Simulation summary

| crystal | symmetry | case | functional | remark | result | measured |
|---|---|---|---|---|---|---|
| C4H8N10O8 | P-1 | biaxially strained by +1.5% in the (001) plane | rVV10 | - | computed smallest direct gap 2.574 eV | - |
| ScBN2 | Aem2 | - | rev-vdW-DF2 | - | formation energy -1.3 eV per atom | - |
| Hg3SnS4 | P-43m | biaxially strained by +2% in the (001) plane | CAM-B3LYP+SOC | - | computed band gap 3.3 eV | - |
| Zn5HgS5Se | P3m1 | - | HSE06 | doubtful: it includes the strain energy of another functional's geometry | formation energy -0.8 eV per atom | - |
| gallium orthophosphate | I4_1/a | at 6 GPa | r2SCAN | - | volume 10 Å³ per atom | GaPO4 (P3121) at ambient pressure: volume 12.60 Å³/atom (173 K, diffraction) |
| SrBaSbBr | R3m | - | PBEsol+D3(BJ) | - | volume 36 Å³ per atom | - |
| Au6TiY | P1 | - | PBEsol | - | volume 18 Å³ per atom | - |
| NbTiCr2N4 | P2/m | 120° spin spiral | LDA | - | density of states within about 0.4 eV of the Fermi level 0.569 states/eV per atom; largest spin moment on one atom 1.778 μB; energy relative to the parallel start 19.47 meV per Cr atom | - |
| Li2RuO3 | Immm | - | PBEsol | - | magnetic moment 0.1 μB per atom | - |
| Zr2SnSrO6 | R3 | - | PBEsol | - | bulk modulus 80 GPa | - |
| Ni5Al | Cmmm | - | PBEsol+DMFT | - | computed band gap 0.0 eV | - |
| AlZn2Au8 | C2/m | -3% biaxial strain parallel to (100), zero out-of-plane strain | r²SCAN+SOC | - | density of states within about 0.4 eV of the Fermi level 0.256 states/eV per atom | - |
| ZnY2Si | P4/mmm | lattice parameters set to La2ZnSi values | r2SCAN | - | mean Fermi velocity 3.891 10⁵ m/s | - |
| C4H12I2CuN20 | P4nc | - | HSE06+D3(BJ) | without LO-TO splitting | highest zone-center phonon 3624 cm⁻¹ | - |
| tristrontium dibismuthide | P-3m1 | - | PET-MAD-S 1.6 (machine-learned potential) | - | volume 41 Å³ per atom | - |
| CdCs2ClI3 | Immm | - | PBEsol | - | formation energy -1.4 eV per atom | - |
| CdKRbO2 | I4mm | - | MACE-MPA-0+D3(BJ) (machine-learned potential) | without LO-TO splitting | highest zone-center phonon 621 cm⁻¹ | - |
| AlSn3La12 | P4/mmm | - | r2SCAN | - | volume 32 Å³ per atom | - |
| GaB2P2Sb | P3m1 | - | PET-OMAD-S (machine-learned potential) | - | volume 16 Å³ per atom | - |
| HfFe4Al8 | I4/mmm | at 5 GPa | r2SCAN | - | transverse speed of sound in a polycrystal 4.271 km/s; elastic Debye temperature 591.3 K | - |
| Ni7Fe6Co | P4/mmm | at 1.5 GPa | r2SCAN | - | magnetic moment 1.7 μB per atom | - |
| Co3Ge2 | R-3m | - | MACE-MPA-0 (machine-learned potential) | - | formation energy -0.2 eV per atom | - |
| MoCoGaC | P-3m1 | - | HISS | - | density of states within about 0.2 eV of the Fermi level 0.277 states/eV per atom | - |
| TiCr2Te2Se2 | Cm | under uniaxial strain of -1.5% in the [100] direction | PBEsol | - | density of states within about 0.2 eV of the Fermi level 0.618 states/eV per atom; spin polarisation near the Fermi level 36.27 %; largest spin moment on one atom 3.148 μB; energy relative to the unstrained cell 1.233 meV/atom; uniaxial stress, positive in tension -1.229 GPa | - |
| CsYbF3 | Pm-3m | - | DSH | 4f levels left out | computed smallest direct gap 12.69 eV; median energy of the optical transitions 19.29 eV | - |
| Ga2GeTe | Pmn21 | - | r2SCAN | - | formation energy -0.2 eV per atom | - |
| Mo7Ta | Immm | - | HSE06 | - | volume 16 Å³ per atom | - |
| Al2Ag2S3Te | C2 | - | HSE06 | - | electron effective mass 0.22 electron masses | - |
| HfPo | P6_3/mmc | - | PET-MAD-S 1.6 (machine-learned potential) | - | formation energy 0.0 eV per atom | - |
| NbInF5 | Imma | - | r2SCAN | - | volume 18 Å³ per atom | - |
| CaBaSi4 | P6/mmm | - | OFR2 | doubtful: it includes the strain energy of another functional's geometry | formation energy -0.4 eV per atom | - |
| Pt4GeTe5 | R-3m | - | optB88-vdW | - | density of states within about 0.2 eV of the Fermi level 0.454 states/eV per atom | - |